According to r²SCAN, ordered In$_{0.75}$Ga$_{0.25}$Te in I422 (+1% biaxial strain in the (001) plane) has a strain along the (001) plane normal of -0.427 %. According to rigid-ion Morse (force field), tetragonal BaTiO$_{3}$ in P4mm (-1% uniaxial strain along [001]) (remark: doubtful) has an E(ε) − E(0) of 0.546 meV/atom and a σ$_{uniaxial}$ (tensile > 0) of -1.373 GPa. According to MACE-MPA-0 (machine-learned potential), TiHf$_{2}$TaO$_{8}$ in P2 (remark: without LO-TO splitting) has a highest Γ-point phonon frequency of 712 1/cm. At the GW (G0W0 from PBE) level, wurtzite AlSb shows a calculated band-gap energy of 1.65 eV. Experiment gives AlSb (phase not stated) a band gap of 1.6 eV (indirect, conduction minimum near X). At the SevenNet-0 (machine-learned potential) level, monoclinic AlGa2InN3P in Pm, monoclinic shows an enthalpy of formation of -0.27 eV/atom. At the PBEsol level, Pt$_{2}$BeGa in Fm$\bar{3}$m (remark: without LO-TO splitting) shows a highest Γ-point phonon frequency of 283 1/cm. At the PBE level, rock-salt TiN in Fm-3m (at 6 GPa) shows a density of states within about 0.2 eV of the Fermi energy of 0.412 states/eV per atom and a mean carrier speed at the Fermi energy of 7.192 10⁵ m/s. According to PET-OMat-S (machine-learned potential), ZrTiTa$_{2}$Si$_{4}$ in Pmm2 (remark: without LO-TO splitting) has a highest Γ-point phonon frequency of 387 1/cm. At the LDA level, SrTl in Pm$\bar{3}$m shows a V/N of 30.7 Å3/atom. In experiments on it, the volume is 32.92 Å³/atom (diffraction). At the PBEsol level, Ti2SiGe in P21/m (+1% biaxial strain in the (001) plane, other dimensions held) shows a calculated band-gap energy of 0.00 eV. At the PBEsol level, Zr$_{4}$TaNbMo$_{2}$N$_{8}$ in Fmm2 (+2% biaxial strain in the (001) plane) shows a maximum first-shell Nb–neighbour separation r$_{max}$ of 2.229 Å and a strain along the (001) plane normal of -1.338 %. According to SCAN, Mn3NiCu2Al6 in P2/m (at 6 GPa) has a net spin moment of 0.61 μB/atom.